Computed values

[TM] Cu2ZnSnSe3Te [Cm], +1.2% biaxial strain in the (001) plane: density of states within about 0.2 eV of the Fermi level = 0.060 states/eV per atom
[GGA-PBEsol] AgLu2AsSe2 [I-4m2]: volume = 28.9 Å³/atom
[HSE] RhVZn [P4/nmm, tetragonal], ε_biax = -3% in the (001) plane, all other strains zero: energy relative to the unstrained cell = 38.04 meV/atom, mean in-plane stress, positive in tension = -16.23 GPa
[r²SCAN+SOC] InZr5 [Cmmm, orthorhombic]: energy of formation = -0.18 eV/atom
[r²SCAN] AlCuO2 [Pna21, orthorhombic]: bulk modulus = 119 GPa; vs experiment: AlCuO2 (R-3m): bulk modulus = 200 GPa (high-pressure X-ray diffraction)
[HSE] fcc Ir [Fm-3m], +0.8% biaxial strain in the (111) plane: calculated band gap = 0.00 eV; vs experiment: unstrained Ir (fcc, Fm-3m): band gap = 0 eV (a metal, no gap)
[GGA-PBEsol] AuNaORb2 [P4/mmm, tetragonal]: bulk modulus = 22 GPa
[SevenNet-0 (machine-learned potential)] chalcopyrite AgInS2, uniaxially strained by -1% along [100]: lowest optical phonon at the zone centre (negative if imaginary) = 33.61 cm⁻¹
[TM] LiNaAlGaS4 [I-4]: volume = 21.0 Å³/atom
[HSE] AgRhW2 [Pmm2, orthorhombic]: volume = 15.2 Å³/atom
[r²SCAN+SOC] BNZr3 [R-3, rhombohedral], in the unit cell of Zr3CN: calculated band gap = 0.00 eV
[PET-OMat-S (machine-learned potential)] P2S2Se [Immm, orthorhombic]: energy of formation = 0.14 eV/atom